Calculated properties

compound & symmetry & case & functional & remark & result & observed \\
\hline
In$_{2}$GaP$_{3}$ (100) & I$\bar{4}$m2 & 8.1 Å thick & PET-OMAD-S (machine-learned potential) & - & surface energy γ 0.7 J m⁻² & - \\
corundum-type In$_{2}$O$_{3}$ (0001) & - & 12.3 Å thick & r²SCAN & - & electron affinity χ 4.6 eV & In2O3 (Ia-3): electron affinity = 4.5 eV \\
hcp Zn & P63/mmc & (0001) surface, 7.2 Å film & GGA-PBEsol & - & average nearest-neighbor distance 2.612 angstrom; film thickness measured between the outermost atomic centers 4.715 angstrom; smallest interatomic separation 2.612 angstrom & - \\
zinc blende AlAs & F$\bar{4}$3m & - & MS2 & - & average volume per atom 23 Å^3/atom & volume = 22.67 Å³/atom (diffraction) \\
WMoO6 & P4cc & neutral Mo-on-W antisite, 32-atom cell, from the pure elements & DFT-LDA & doubtful: it includes the strain energy of another functional's geometry & formation enthalpy 1.1 eV & - \\
H$_{2}$MnO$_{2}$ & - & sheet & GGA-PBEsol & - & magnetization M 1.0 μB/atom & - \\
MgCr$_{2}$O$_{4}$ & I4$_{1}$/amd & neutral Cr-site vacancy, 28-atom supercell, elemental reference states & GGA-PBEsol & - & formation enthalpy 4.0 eV & - \\
WGe$_{2}$ (110) & I4/mmm & 7.0 Å thick & GGA-PBEsol & - & surface energy γ 1.9 J m⁻² & - \\
GaScO3 & C2/m & - & MACE-MPA-0 (machine-learned potential) & - & E$_{form}$ -2.9 eV/atom & - \\
FeCo$_{2}$Ni$_{3}$ & P4mm & - & r²SCAN & - & magnetization M 1.4 μB/atom & - \\
CuAu-I-type PtMn (101) & - & 8.9 Å thick & SevenNet-0 (machine-learned potential) & not the ground state & surface energy γ 1.2 J m⁻² & - \\
ordered Si$_{0.5}$Sn$_{0.375}$Ge$_{0.125}$ & P$\bar{4}$3m & - & PET-OMAD-S (machine-learned potential) & - & E$_{form}$ 0.1 eV/atom & - \\
CaZnF$_{4}$ & C2/c & neutral interstitial Cu, 24-atom supercell, elemental reference states & r²SCAN & - & formation enthalpy 4.4 eV & - \\
GeSb$_{2}$S$_{4}$ & R3m & neutral S-site vacancy (site 1 of 4), 28-atom supercell, elemental reference states & DFT-LDA & doubtful: it includes the strain energy of another functional's geometry & formation enthalpy 2.1 eV & - \\
LiBiCl4 & C2/m & sheet, 1 layer & DFT-LDA & - & E$_{vac}$ − E$_{VBM}$ 7.5 eV & - \\
wurtzite CdTe (10$\bar{1}$0) & P6$_{3}$mc & 4.0 Å thick & WC & - & E$_{vac}$ − E$_{VBM}$ 5.3 eV & CdTe (F-43m): ionisation energy = 5.8 eV \\
SnSe$_{2}$ & - & sheet & GGA-PBE & - & electron affinity χ 5.1 eV & - \\
IrS$_{2}$ & Pa$\bar{3}$ & Nb atom occupying an Ir lattice site, 1 out of 8 & r²SCAN & doubtful: it includes the strain energy of another functional's geometry & substitutional energy -1.9 eV & - \\
hexagonal Y$_{2}$O$_{3}$ & P$\bar{3}$m1 & - & r²SCAN & doubtful: it includes the strain energy of another functional's geometry & E$_{form}$ -3.9 eV/atom & Y2O3 (C): formation enthalpy = -1905.3 kJ/mol (298 K) \\
Hg2ZnS2Se & P3m1 & (11-20) surface, 10.4 Å film & HSE06+D4 & - & E$_{vac}$ − E$_{VBM}$ 6.1 eV & - \\
lonsdaleite (C) & - & - & GLLB-SC & - & theoretical VBM–CBM gap 4.6 eV & C (phase not stated): band gap = 5.51 eV (0 K, indirect) \\
ZrSnS$_{4}$ & P2/m & sheet, 2-layer slab & GGA-PBE & - & electron affinity χ 6.4 eV & - \\
tetragonal HfO$_{2}$ (100) & - & 5.3 Å thick & GGA-PBEsol & - & E$_{vac}$ − E$_{VBM}$ 4.6 eV & - \\
ordered In$_{0.75}$Ga$_{0.25}$Sb (010) & Cm & 4.6 Å thick & DFT-LDA & - & electron affinity χ 4.0 eV & - \\